Simulation summary

Crystal & Symmetry & Case & Theory & Remark & Calculated VBM–CBM gap [eV] & expt. \\
\hline
SrGaScS$_4$ & P4/nbm & on the lattice of SrGaAlS4 & DFT-HSE06 & - & 3.95 & - \\
SO$_2$ & Ama2 & - & DFT-HSE06 & - & 5.88 & - \\
SrZnO$_2$ & Pnma & at 4 GPa & DD-r²SCANH & - & 5.16 & SrZnO2 (Pnma): band gap 3.95 eV (nanostructure, optical absorption edge) \\
Sc3Ru2Ni & P4/mmm & - & DFT-HSE06 & - & 0.00 & - \\
K2NaYI6 & R3, No. 146 & - & evGW0@PBEsol & - & 6.01 & - \\
PbSiGe$_6$ & I$\bar{4}$ & - & DFT-HSE06 & doubtful & 0.21 & - \\
Cs$_2$Rb$_2$NaLi$_3$S$_4$ & Fmm2 & - & DFT-r2SCAN & - & 3.25 & - \\
MgCdZn$_2$Te$_4$ & Cm & - & DD-RSH-CAM & - & 2.46 & - \\
La$_2$Si$_2$Te & R$\bar{3}$m & on the lattice of La2Ge2Te & DFT-HSE06 & - & 0.00 & - \\
Rb$_2$CdZnF$_6$ & Fm$\bar{3}$m & - & CAM-B3LYP & - & 8.82 & - \\
GeO2 & I-4 & - & DD-PBE0 & - & 7.91 & GeO2 (amorphous): optical gap 5.6 eV (absorption edge, fused glass) \\
SnCSi & P3m1 & - & DFT-HSE06 & - & 0.00 & - \\
InGa$_2$P$_2$As & I$\bar{4}$m2 & at 0.5 GPa & evGW0@r²SCAN & - & 1.78 & - \\
delta-NbN & - & - & HSE12s & - & 0.00 & band gap 0 eV (δ, cubic, a metal, no gap) \\
GaAlN$_2$ & P3m1 & -1.2% biaxial strain in the (10-10) plane & DFT-HSE06 & - & 4.33 & - \\
SrO$_2$ & Immm & - & DD-r²SCANH & - & 5.95 & - \\